## M'-type TaYO₄
DFT-r2SCAN results
formation enthalpy: -3.56 eV/atom
experiment: formation enthalpy = -2067 kJ/mol (M' monoclinic, powder, 298 K, oxide melt solution calorimetry with literature oxide enthalpies)

## tetragonal ErPSe₄ in I4₁/acd, no. 142
DFT-r2SCAN results
shear modulus of elasticity: 22 GPa
Young's modulus (Y): 55 GPa

## NaAcS2 in I41/amd
r²SCAN+rVV10 results
K0: 44 GPa

## HfTiRu2 in P4/mmm, (101) surface
DFT-r2SCAN results
surface formation energy: 2.80 J m⁻²

## orthorhombic CoCs₂F₅ in Cmmm, no. 65, (201) slab
DFT-r2SCAN results
surface formation energy: 0.28 J m⁻²

## monoclinic BiLi₃O₄ in P2/c, no. 13
DFT-r2SCAN results
net magnetization: 0.00 μB/atom

## trigonal Sr₂SF₂ in P-3m1, no. 164
AFQMC on cohesion (against r²SCAN) results
AFQMC correction to the cohesive energy: -0.06 eV/atom

## Ca2GdTaO6 in P21/c
DFT-r2SCAN results
remark: the magnetic order is undecided
maximum on-site magnetic moment: 6.84 Bohr magnetons
saturation magnetisation μ_0M_s: 0.61 T
energy of the lowest non-ferromagnetic order relative to the ferromagnetic state: 0.0 meV per magnetic atom

## NaScTe2 in R-3m
DFT-r2SCAN results
V/N: 29.0 Å³ per atom

## orthorhombic Al₆Fe₆Ho in Immm, no. 71
DFT-r2SCAN results
remark: 4f levels left out
theoretical VBM–CBM gap: 0.00 eV

## 3C-SiC in F-43m, no. 216
DFT-r2SCAN results
shear modulus of elasticity: 203 GPa
Young's modulus (Y): 470 GPa
experiment: shear modulus = 168 GPa (β, ZnS type), Young's modulus = 480 GPa (β, zincblende)

## orthorhombic TiHfO₄ in Cmmm, no. 65
DFT-r2SCAN results
density ρ: 7.01 g cm⁻³
cohesive energy: 7.24 eV/atom
experiment: TiHfO4 (Pbcn): density = 7.21 g/cm³

## Al(OH)3 in P212121, (010) surface
r²SCAN+rVV10 results
surface formation energy: 1.15 J m⁻²

## orthorhombic LiZnPO₄·H₂O in Pna2₁, no. 33
r²SCAN+rVV10 results
net magnetization: 0.00 μB/atom

## orthorhombic Fe₃B₄ in Immm, no. 71
PBEsol+DMFT at 600 K with a fixed double counting, paramagnetic results
charge gap of the paramagnetic DMFT solution: 0.0 eV
DMFT mass enhancement: 2.53
coefficient of the T-linear electronic heat capacity per formula unit in DMFT: 47.3 mJ/(mol K²)
largest DMFT instantaneous local moment m_inst along the spin quantisation axis: 1.87 Bohr magnetons
largest screened local moment along one axis from paramagnetic DMFT: 0.87 Bohr magnetons

## tetragonal Th₅Nd in P4/mmm, no. 123, (001) slab
DFT-r2SCAN results
surface formation energy: 0.91 J m⁻²

## anti-Ruddlesden-Popper Ca₄Sb₂O in I4/mmm, no. 139
the RPA on formation and cohesion (on r²SCAN's orbitals) results
ΔEf^RPA: -1.81 eV/atom
cohesive energy in the random-phase approximation: 3.83 eV/atom

## monoclinic VAs₂ in C2/m, no. 12
DFT-r2SCAN results
shear modulus of elasticity: 102 GPa
Young's modulus (Y): 242 GPa

## tetragonal CrTa₂B₂ in P4/mbm, no. 127
DFT-r2SCAN results
net magnetization: 0.00 μB/atom

## A15 Mo3Os in Pm-3n
OFR2 results
V/N: 15.2 Å³ per atom
experiment: volume = 15.33 Å³/atom (diffraction)

## α'-Sr₂SiO₄, (013) slab
DFT-r2SCAN results
surface formation energy: 0.99 J m⁻²

## Heusler Co2ZrSn in Fm-3m
DFT-r2SCAN results
shear modulus of elasticity: 88 GPa
Young's modulus (Y): 222 GPa

## orthorhombic Ba₂Sb₂O₇ in Imma, no. 74
DFT-HSE06 results
theoretical VBM–CBM gap: 2.92 eV

## Zn4O3S in I-42m
G0W0@HSE06 results
minimum direct G0W0 band gap (HSE06 starting point): 3.09 eV
Eg^dir − Eg (HSE06+G0W0): 0.00 eV